| formula | symmetry | functional | volume [Å³ per atom] | experiment |
|---|---|---|---|---|
| AlSi2C2N | No. 36 | DFT (r2SCAN) | 10.4 | - |
| HfNb2AlC2 | No. 194 | DFT (r2SCAN) | 13.9 | - |
| TiZnAl17As19 | No. 1 | r2SCAN+rVV10 | 22.8 | - |
| Cs13NaMgGe16 | No. 14 | DFT (r2SCAN) | 41.5 | - |
| K2Zn13Te14 | No. 137 | r2SCAN+rVV10 | 28.7 | - |
| strontium oxide (SrO) | No. 164 | DFT (r2SCAN) | 17.1 | SrO (Fm-3m): volume = 17.01 Å³/atom (diffraction) |
| LiBe2InTe4 | I-4 | hybrid DFT (HSE06) | 27.0 | - |
| Y4Se5 | I4/m | DFT (r2SCAN) | 26.1 | - |
| Sr4BiO7 | No. 4 | r2SCAN+rVV10 | 16.0 | - |
| CaSn3Te4 | I4132 | DFT (r2SCAN) | 32.7 | - |
| Ni3BeSi2 | Pnma | DFT (r2SCAN) | 10.9 | - |
| In3GaO6 | No. 206 | DFT (r2SCAN) | 12.3 | - |